Q: What does PBEsol with the coupling to phonons give for tetragonal Ac2BiPo [P4/mmm, tetragonal]?
A: The electronic specific heat coefficient γ is 5.07 mJ/(mol K²).

Task: estimate the r2SCAN meta-GGA result for orthorhombic Ba2CaIr4 [Immm, orthorhombic].
Answer: net magnetization 0.08 μ_B/atom

Q: What does r2SCAN meta-GGA give for orthorhombic Ca2NaS4Sb [Fmm2, orthorhombic]?
A: The theoretical direct band gap is 1.59 eV.

Task: estimate the r²SCAN+rVV10 result for In2SeS [Pmma].
Answer: ρ 5.90 g/cm^3, energy above the lowest-energy combination of other phases 27 meV per atom and atomisation energy per atom 3.42 eV per atom

Task: estimate the r²SCAN+rVV10 result for orthorhombic B2CsNbO6 [Pmn2_1, orthorhombic].
Answer: ρ 3.94 g/cm^3, energy above the lowest-energy combination of other phases -12 meV per atom and atomisation energy per atom 6.47 eV per atom

Q: What does r²SCAN+rVV10 give for trigonal AlTeY [P-3m1, trigonal]?
A: The ΔHf is -0.85 eV per atom.

Q: What does r2SCAN meta-GGA give for hexagonal BaH3NaPd [P6_3/mmc, hexagonal]?
A: The ΔHf is -0.51 eV per atom.

Task: estimate the r2SCAN meta-GGA result for Pb3P4O13 [P-1].
Answer: ΔHf -2.16 eV per atom

Task: estimate the linear response in PBEsol result for perovskite AlNSc3.
Answer: EPC constant λ 0.17

Task: estimate the HSE06 hybrid DFT result for KCdSb [P63/mmc].
Answer: theoretical direct band gap 0.76 eV

Task: estimate the r2SCAN meta-GGA result for rhombohedral RuSbSc [R-3m, rhombohedral].
Answer: theoretical band gap 0.00 eV

Task: estimate the r2SCAN meta-GGA result for Li2TaSbO6 [P-1].
Answer: average volume per atom 11.6 A^3/atom

Task: estimate the r²SCAN+rVV10 result for monoclinic Bi3Li3S4Se2 [C2/m, monoclinic] (remark: without LO-TO splitting).
Answer: highest-frequency Γ mode without LO–TO splitting 276 cm^-1

Q: What does phonons alone in PBEsol, at 300 K give for Ni2Al2Ge [P-3m1]?
A: The electron mean free path at 300 K is 18.3 nm.

Task: estimate the isotropic Eliashberg theory in PBEsol result for TiAs2S2 [R-3m].
Answer: Tc (isotropic Migdal–Eliashberg) 0.0 K

Q: What does r²SCAN+rVV10, averaged at 300 K give for matlockite-type BrCaH?
A: The average hole effective mass is 1.05 m_0.

Q: What does r²SCAN+rVV10 give for trigonal CaPb2Po3 [P-3m1, trigonal]?
A: The ρ is 8.34 g/cm^3, the energy above the lowest-energy combination of other phases is 24 meV per atom and the atomisation energy per atom is 3.37 eV per atom.

Task: estimate the r2SCAN meta-GGA result for tetragonal In2Mg [I4_1/amd, tetragonal].
Answer: ΔHf -0.09 eV per atom

In the lab, MgN2Si (Pna21) shows a highest zone-centre phonon of 1026 cm⁻¹ (wurtzite-derived orthorhombic, powder, Raman).
Task: estimate the r2SCAN meta-GGA result for orthorhombic MgN2Si [Pna2_1, orthorhombic] (remark: without LO-TO splitting).
Answer: highest-frequency Γ mode without LO–TO splitting 968 cm^-1

Task: estimate the r2SCAN meta-GGA result for K2Sn2Ge2O7 [P-3m1].
Answer: average volume per atom 17.0 A^3/atom

Q: What does r2SCAN meta-GGA give for YScGeH [I4/mmm]?
A: The net magnetization is 0.00 μ_B/atom.

When LaOPZn (P4/nmm) is measured, the band gap is 1.5 eV (approximate).
Task: estimate the r2SCAN meta-GGA result for tetragonal LaOPZn [P4/nmm, tetragonal].
Answer: theoretical band gap 0.91 eV

Task: estimate the DD-r²SCANH result for trigonal FHLi2 [P3m1, trigonal].
Answer: lowest direct band-to-band transition energy minus band gap in DD-r2SCANH 0.07 eV

Task: estimate the a learned potential, harmonic, on a structure that the potential relaxed and DFT didn't result for SnGeRu2Se2 [Pm] (element: Sn).
Answer: lowest Γ-point optical phonon frequency from a machine-learned potential (negative if imaginary) 92 cm^-1, highest zone-centre mode wavenumber from an ML force field neglecting LO/TO splitting 305 cm^-1, phonon ω_min over cell-doubling q (ML potential, < 0 if imaginary) 61 cm^-1, frequency of the most unstable phonon mode with a machine-learned interatomic potential (negative, or 0 if all modes are stable) 0 cm^-1, MLIP maximum phonon frequency 319 cm^-1 and mean phonon frequency ⟨ω⟩ (MLIP) 191 cm^-1

Experiment gives ThAl3 (P63/mmc) a density of 6.14 g/cm³ (hexagonal, powder, experimental density; X-ray density is identical).
Q: What does r2SCAN meta-GGA give for ThAl3 [P63/mmc]?
A: The ρ is 6.13 g/cm^3, the energy above the lowest-energy combination of other phases is -35 meV per atom, the atomisation energy per atom is 4.61 eV per atom and the Fermi-level density of states is 0.55 per eV per atom.

Q: What does r²SCAN+rVV10 give for SrCdBi2 [I4/mmm]?
A: The average volume per atom is 31.0 A^3/atom.

Task: estimate the r2SCAN meta-GGA result for orthorhombic O2SrZn [Pnma, orthorhombic] (remark: without LO-TO splitting).
Answer: highest-frequency Γ mode without LO–TO splitting 651 cm^-1

Q: What does r²SCAN+rVV10 with independent particles and HSE06's gap, at long wavelengths give for Li4CaSn4Te7 [P-3m1]?
A: The long-wavelength birefringence in the independent-particle approximation is 0.245 and the static refractive index in the independent-particle approximation is 3.78.

Task: estimate the HSE06 hybrid DFT result for cubic Ba3BiBr3 [Pm-3m, cubic].
Answer: theoretical direct band gap 1.48 eV

Task: estimate the r2SCAN meta-GGA result for tetragonal AlLiSe2 [I-42d, tetragonal].
Answer: net magnetization 0.00 μ_B/atom

Q: What does r²SCAN+rVV10 give for orthorhombic INbO2 [Pnma, orthorhombic] (remark: without LO-TO splitting)?
A: The highest-frequency Γ mode without LO–TO splitting is 765 cm^-1.

Q: What does r²SCAN+D3 give for rhombohedral As2S2Ta [R3m, rhombohedral]?
A: The largest atomic magnetic moment is 0.25 Bohr magnetons, the magnitude of the spin polarization at the Fermi level is 33 % and the energetic preference for ferromagnetism over the lowest-lying alternative ordering is 4 meV per magnetic atom.